Simulation summary

Within DFT-LDA, Si-I is found to have a unit cell dimension a of 5.402 Å. Experimentally, Si (Fd-3m) has a = 5.43 Å (diamond, 300 K).
Within revPBE+D3, KOs2O6 (space group Fd-3m) is found to have a unit cell dimension a of 10.156 Å. When KOs2O6 (Fd-3m) is measured, a = 10.086 Å (diffraction).
melilite-type Sr2MgSi2O7 was studied in r2SCANh, where its unit cell dimension a equals 7.996 Å and its length of lattice vector c equals 5.156 Å. Experimentally, it has a = 8.01, c = 5.164 Å (powder X-ray diffraction).
Within BEEF-vdW, argyrodite-type Ag8SiS6 (space group Pna2_1, #33) (remark: it relaxed far from the starting structure) is found to have a unit cell dimension a of 15.390 Å, a lattice constant b of 7.668 Å and a length of lattice vector c of 10.796 Å. In the lab, it shows a = 15.058, b = 7.436, c = 10.541 Å (298 K, powder XRD, on the paper's own axes).